Computed values

Calculations on Bi1 Ge2 Sb1 Te5 (Cm, #8) ((001) biaxial strain, ε = -2.25%) with r2SCAN yield a volume of 31.7 Å³ per atom.
Calculations on Cl1 Tl1 (F-43m, #216) with LDA yield a volume of 41.2 Å³ per atom. In the lab, Cl1 Tl1 (Pm-3m) shows a volume of 29.68 Å³/atom (diffraction).
Calculations on Co3 Ge1 Si2 Ti3 (P-6, #174) ((0001) biaxial strain, ε = -2%) with PBEsol yield a volume of 12.5 Å³ per atom.
Calculations on WMoS4 (P-3m1) with PBE+D3(BJ) yield a volume of 17.3 Å³ per atom.
Calculations on θ-TaN (P-6m2) (at 12 GPa) with PET-OMat-S (machine-learned potential) yield a volume of 10.6 Å³ per atom. When TaN (P-6m2) at ambient pressure is measured, the volume is 10.78 Å³/atom (diffraction).
With MACE-MPA-0 (machine-learned potential), we obtain for MnPbSTe (R3m) (remark: not the ground state; doubtful: it relaxed to a cell whose proportions differ from the given one's by over 8%) a volume of 33.8 Å³ per atom.
With PBEsol, we obtain for Cu7 In4 Ni1 (P-3m1, #164) (at a pressure of 12 GPa) a volume of 13.3 Å³ per atom.
Calculations on Al1 Ga1 In2 Sb4 (Pmm2, #25) (uniaxially strained by +3% along [010]) with PBEsol yield a volume of 32.1 Å³ per atom.
With PBEsol, we obtain for C4 Nb1 Ta3 (I4/mmm, #139) (uniaxially strained by -2.25% along [100]) a volume of 10.8 Å³ per atom.
With PBE+D3, we obtain for Cu1 Ga1 O2 (P3m1, #156) (at a pressure of 2 GPa) a volume of 12.0 Å³ per atom. Experiment gives Cu1 Ga1 O2 (R-3m) at ambient pressure a volume of 11.32 Å³/atom (diffraction).
With PBE+D3(BJ), we obtain for Bi2SbTe3 (P3m1) a volume of 32.9 Å³ per atom.
With PBEsol, we obtain for CuPt-ordered GaAlAs2 (uniaxially strained by -0.75% along [0001]) a volume of 22.9 Å³ per atom.
With PBE, we obtain for Co3 Ge1 Ru1 Si3 (R3, #146) (uniaxially strained by -0.8% along [11-20]) a volume of 11.9 Å³ per atom.
Calculations on As1 Ga5 Sb4 (I-4, #82) with PET-MAD-S 1.6 (machine-learned potential) yield a volume of 27.6 Å³ per atom.
With PBEsol, we obtain for Cd6 S2 Se3 Te1 (C2, #5) a volume of 27.9 Å³ per atom.
Calculations on MgCr2O4 (I41/amd) (+3% biaxial strain in the (001) plane) with r2SCAN yield a volume of 10.5 Å³ per atom. Measurements on unstrained MgCr2O4 (I41/amd) find a volume of 10.31 Å³/atom (diffraction).
Calculations on Al1 I2 Ir3 Pb2 (Imm2, #44) with LDA yield a volume of 23.3 Å³ per atom.
With PET-MAD-S 1.6 (machine-learned potential), we obtain for epsilon-AuSn2 a volume of 25.0 Å³ per atom. Measurements on AuSn2 (Pbca) find a volume of 23.88 Å³/atom (diffraction).
Calculations on In2Ge4O11 (P-1) with rev-vdW-DF2 yield a volume of 16.1 Å³ per atom.
Calculations on Al1 As1 In1 Sb1 (Pmm2, #25) with PBE+D3(BJ) yield a volume of 28.8 Å³ per atom.
Calculations on Bi2Te2Se (R3m) (+1.6% uniaxial strain along [1-100]) with GFN1-xTB (tight binding) yield a volume of 28.9 Å³ per atom.
With PBEsol, we obtain for Al1 Ga3 O8 Zn2 (R-3m, #166) ((0001) biaxial strain, ε = -0.75%) a volume of 10.1 Å³ per atom.
With MACE-MPA-0 (machine-learned potential), we obtain for O8 Ta3 Ti1 (P2/m, #10) a volume of 11.7 Å³ per atom.
Calculations on zinc blende CdS ((110) biaxial strain, ε = -1%) with PBE yield a volume of 25.6 Å³ per atom. When unstrained CdS (F-43m) is measured, the volume is 24.81 Å³/atom (diffraction).